Measurements on MnSiN2 (Pna21) find a volume of 10.83 Å³/atom (diffraction). We ran DFT-r2SCAN on MnSiN₂ (space group Pna2₁) (spins alternating (001) planes) and found that its average volume per atom is 11 Å³/atom.

We ran GFN1-xTB (tight binding) on In₃PAs₂ (space group P6₃mc) (remark: without LO-TO splitting) and found that its highest phonon wavenumber at q = 0 (without LO–TO splitting) is 340 cm-1.

When ordered MnSe₀.₅Te₀.₅ (space group Cm) (+1% biaxial strain in the (010) plane) is calculated with DFT-PBEsol, the average volume per atom is 26 Å³/atom.

When CdAuSb (space group P4/nmm) is calculated with DFT (LDA), the ρ_calc is 9.947 g/cc, the average nearest-neighbor distance is 2.795 Å, the lattice parameter a is 5.077 Å, the cell parameter along the c axis is 5.586 Å and the average of the 10 shortest interatomic distances from the Cd site is 3.197 Å.

When Ruddlesden-Popper Sr₂HfO₄ is calculated with SevenNet-0 (machine-learned potential) (remark: without LO-TO splitting), the highest phonon wavenumber at q = 0 (without LO–TO splitting) is 592 cm-1.

When ScGaO₃ (space group R32) (-2.4% biaxial strain in the (0001) plane) is calculated with DFT-r2SCAN, the average volume per atom is 10 Å³/atom.

When rock salt YSb is calculated with DFT-PBE, the density of states within about 0.2 eV of the Fermi energy is 0.143 states/eV per atom, the G_VRH is 35.66 GPa, the Hill Young's modulus E_H is 89.50 GPa, the elastic stiffness c11 is 147.1 GPa, the elastic stiffness c12 is 17.77 GPa and the elastic stiffness c44 is 23.40 GPa.

We ran DFT-PBE on Si₈Ge₃C₃Sn₂ (space group P3m1) and found that its lattice parameter a is 3.722 Å, its cell parameter along the c axis is 25.13 Å, its ρ_calc is 3.945 g/cc, its average nearest-neighbor distance is 2.201 Å, its d_min(C–first shell) is 1.888 Å and its largest C–ligand distance in the first coordination shell is 2.226 Å.

When Be₃MgO₄ (space group I-42m) is calculated with PBE+D3(BJ), the average volume per atom is 8 Å³/atom.

Experimentally, CrTe (P63/mmc) has a volume of 21.31 Å³/atom (diffraction). We ran DFT-r2SCAN on NiAs-type CrTe (spins ferromagnetic) and found that its average volume per atom is 24 Å³/atom.

We ran DFT-PBE on RuRh (space group C2/m) (+1.6% biaxial strain in the (100) plane, other dimensions held) and found that its density of states within about 0.2 eV of the Fermi energy is 1.250 states/eV per atom, its average Fermi velocity is 4.718 10⁵ m/s, its total energy per atom referenced to zero strain is 14.48 meV atom⁻¹ and its mean in-plane stress (negative in compression) is 10.29 GPa.

When Li₈HfO₆ (space group R-3) (at 9 GPa) is calculated with HSE06@PBE, the calculated lowest direct band-gap energy E_dir is 7.793 eV.

When ZnS (P63mc) is measured, the band gap is 3.83 eV (8H). When 8H-ZnS (space group P6₃mc) is calculated with DFT-PBEsol, the calculated energy gap is 2.0 eV.

We ran r2SCAN+rVV10 on a nanosheet of GeSb₂SeTe₃ (-1% uniaxial strain along a shortest lattice vector) (remark: doubtful) and found that its IP is 6.0 eV.

We ran DFT-PBE on AuCuSn2 (space group Pnnm) (+3% biaxial strain in the (100) plane) and found that its density of states within about 0.2 eV of the Fermi energy is 0.359 states/eV per atom, its total energy per atom referenced to zero strain is 15.75 meV atom⁻¹ and its mean in-plane stress (negative in compression) is 3.837 GPa.

When BaCaTi2O6 (space group I4mm) is calculated with DFT-PBE, the ΔH_f is -3.1 eV/atom.

We ran PBE+D3(BJ) on 1T-PtSe₂ (-1.2% uniaxial strain along [1-100]) and found that its density of states within about 0.2 eV of the Fermi energy is 0.234 states/eV per atom, its total energy per atom referenced to zero strain is 1.211 meV atom⁻¹ and its σ_uniaxial (tensile > 0) is -1.615 GPa.

When CsGeBrI₂ (space group Cm) is calculated with MACE-MPA-0 (machine-learned potential), the ΔH_f is -1.1 eV/atom.

We ran DFT-PBEsol on SnGeBi₂Te₅ (space group Cm) (+1.2% uniaxial strain along [100]) and found that its lattice parameter a is 13.83 Å, its unit cell dimension b is 6.178 Å, its cell parameter along the c axis is 9.685 Å, its ρ_calc is 7.048 g/cc, its average nearest-neighbor distance is 2.948 Å and its d_min(Ge–first shell) is 2.829 Å.

When Bi₃Sb (space group Pm) is calculated with PET-OMat-S (machine-learned potential), the G_VRH is 14.22 GPa, the Hill Young's modulus E_H is 38.78 GPa, the ν_H is 0.364, the isotropic aggregate V_P is 2.760 km s⁻¹, the v_t (polycrystal) is 1.276 km s⁻¹ and the θ_D from the mean sound velocity is 130.1 K.

When BiSbSe3 (space group Cc) is calculated with DFT-PBEsol (remark: doubtful: the gap is so narrow that the bands may be inverted), the conduction-band effective mass is 0.51 mₑ.

We ran SevenNet-0 (machine-learned potential) on CuGaO₂ (space group R3m) and found that its G_VRH is 21.35 GPa, its Hill Young's modulus E_H is 60.00 GPa, its elastic stiffness c11 is 150.9 GPa, its elastic stiffness c12 is 106.0 GPa, its elastic stiffness c13 is 77.77 GPa and its elastic stiffness c33 is 134.5 GPa.

When Si₂CGe (space group I-42d) (-1% biaxial strain in the (001) plane) is calculated with PET-MAD-S 1.6+D3(BJ) (machine-learned potential), the average volume per atom is 15 Å³/atom.

We ran vdW-DF-cx on Zr₂CN (space group P4/mmm) (+0.75% uniaxial strain along [100]) and found that its frequency of the lowest Γ-point optical mode (negative values denote imaginary frequencies) is 214.9 cm-1.